First-principles data

GGA-PBEsol gives hexagonal zinc indium tin oxide ZnIn2SnO6 [P-6m2] (at 4.5 GPa) a volume of 12.3 Å³ per atom.

GGA-PBEsol gives GeSiO4 [Cmmm] (+3% uniaxial strain along [010], other dimensions held) (remark: without LO-TO splitting) a highest zone-center phonon of 840 cm⁻¹.

r²SCAN predicts that rhombohedral Ti2Si3C5 [R3m] (ε_[1-100] = +0.8%, uniaxial) has an energy relative to the unstrained cell of 0.743 meV/atom and a uniaxial stress, positive in tension of 2.700 GPa.

SCAN predicts that cubic Cr6GaPb intermetallic [Pm-3] has a calculated band gap of 0.00 eV.

PET-OMat-S (machine-learned potential) predicts that beta-silicon nitride [P63/m] (P63 before optimization) has an energy relative to the P63/m structure of 0.00 meV/atom.

r²SCAN predicts that FeRu [Pm-3m] (+1% biaxial strain in the (001) plane) has a magnetic moment of 0.00 μB per atom.

GLLB-SC predicts that monoclinic Ga3AlP2As2 [Pm] (ε_biax = +0.8% in the (001) plane) has a calculated band gap of 1.90 eV.

r²SCAN predicts that rhombohedral cesium platinum sulfide CsPt2S3 [R-3m] has a volume of 26.0 Å³ per atom.

GGA-PBEsol gives löllingite-type ruthenium diarsenide (ε_[010] = -1.5%, uniaxial) a lowest optical phonon at the zone centre (negative if imaginary) of 128.0 cm⁻¹.

LDA gives monoclinic Hf5Nb3 intermetallic [Pm] (at 10 GPa) a lattice constant a of 5.302 Å, a lattice constant b of 2.833 Å, a lattice constant c of 9.689 Å, a density of 13.36 g/cm³, a mean distance to the nearest neighbour of 2.739 Å and a shortest distance from Hf to its first shell of neighbours of 2.704 Å.

GGA-PBEsol gives Pd4Pt2Si3 [Amm2] a density of 11.79 g/cm³, a mean distance to the nearest neighbour of 2.441 Å, a lattice constant a of 3.548 Å, a lattice constant b of 11.16 Å, a lattice constant c of 6.404 Å and a mean distance from the Pt site to its 4 nearest neighbours of 2.423 Å.

LDA (VWN) gives B1 lead selenide a calculated smallest direct gap of 0.314 eV. As measured, it has a smallest direct gap of 0.29 eV (rocksalt, 300 K, direct).

r²SCAN gives trigonal InBNSb [P3m1] (ε_biax = +2.4% in the (0001) plane) a lattice constant a of 3.707 Å, a lattice constant c of 6.088 Å, a density of 5.989 g/cm³, a mean distance to the nearest neighbour of 1.918 Å, a shortest distance from Sb to its first shell of neighbours of 2.351 Å and a longest distance from Sb to its first shell of neighbours of 2.351 Å.

rev-vdW-DF2 predicts that cubic IrSn2 intermetallic [Fm-3m] has a volume of 22.7 Å³ per atom. Experimentally, it has a volume of 21.22 Å³/atom (diffraction).

GGA-PBE gives tetragonal tungsten molybdenum oxide WMoO6 [P4/n] (under uniaxial strain of -2.25% in the [100] direction, other dimensions fixed) a calculated smallest direct gap of 0.864 eV.

PET-OMat-S (machine-learned potential) predicts that RuCo2NiSi8 [P2/m] (-0.5% biaxial strain in the (001) plane) has a volume of 13.6 Å³ per atom.

GGA-PBEsol predicts that monoclinic Sb4P3I3 [Pm] (at 3 GPa) has a volume of 26.3 Å³ per atom.

GGA-PBE gives orthorhombic Cu6InBi intermetallic [Pmm2] (ε_biax = +3.6% in the (001) plane) a longest distance from In to its first shell of neighbours of 2.991 Å and a strain normal to the (001) plane of -4.830 %.

PET-OMat-S (machine-learned potential) predicts that tetragonal Mg4CBr4 [I4/mmm] has a lowest optical phonon at the zone centre (negative if imaginary) of 80.09 cm⁻¹.

PBE+D3(BJ) predicts that monoclinic TiSnS2Se2 [Pm] has a density of states within about 0.2 eV of the Fermi level of 0.225 states/eV per atom.

GGA-PBEsol predicts that PtNiAu2 [P2/m] (on the lattice of PtPdAu2) (remark: doubtful) has a density of states within about 0.4 eV of the Fermi level of 0.981 states/eV per atom and a spin polarisation near the Fermi level of -27.87 %.

rVV10 predicts that trigonal GeGa3SbSe7 [P3m1] has a lowest optical phonon at the zone centre (negative if imaginary) of -78.71 cm⁻¹.

GGA-PBEsol gives monoclinic HfGeN2 [C2/m] a volume of 13.1 Å³ per atom.

GGA-PBEsol gives trigonal TiO2 (titanium dioxide) [P3221] (ε_biax = -0.8% in the (0001) plane) a strain normal to the (0001) plane of 1.052 %.

GGA-PBEsol gives rhombohedral HgZnSSe [R3m] (ε_[0001] = -3.6%, uniaxial) a lattice constant a of 4.085 Å, a lattice constant c of 19.55 Å, a density of 6.646 g/cm³, a mean distance to the nearest neighbour of 2.432 Å, a shortest distance from Se to its first shell of neighbours of 2.408 Å and a longest distance from Se to its first shell of neighbours of 2.593 Å.

GGA-PBEsol predicts that orthorhombic SiC (silicon carbide) [Imm2] has a volume of 10.6 Å³ per atom. In the lab, SiC (51-layer polytype, R3m) shows a volume of 10.34 Å³/atom (diffraction).

GFN1-xTB (tight binding) predicts that trigonal InGa2BAs4 [P3m1] (remark: without LO-TO splitting) has a highest zone-center phonon of 587 cm⁻¹.

GGA-PBE predicts that orthorhombic Pb2Sn2S2TeSe [Pmm2] (ε_biax = +3% in the (001) plane) has a longest distance from Se to its first shell of neighbours of 3.184 Å and a strain normal to the (001) plane of -2.472 %.

LDA predicts that monoclinic Mo2Re2S5Se3 [Pm] (remark: doubtful: it includes the strain energy of another functional's geometry) has a formation energy of -0.67 eV per atom.

rev-vdW-DF2 gives ReSSe [R3m] a density of states within about 0.2 eV of the Fermi level of 0.726 states/eV per atom and a mean Fermi velocity of 3.341 10⁵ m/s.

r²SCAN predicts that Ag3In4 [I4/mmm] (-1.5% uniaxial strain along [001]) has a lattice constant a of 3.379 Å, a lattice constant c of 26.90 Å, a density of 8.466 g/cm³, a mean distance to the nearest neighbour of 3.003 Å, a shortest distance from In to its first shell of neighbours of 2.955 Å and a longest distance from In to its first shell of neighbours of 3.379 Å.

LDA (VWN) gives Cs2SnI6 [Fm-3m] (+1% uniaxial strain along [001]) a calculated band gap of 0.00 eV.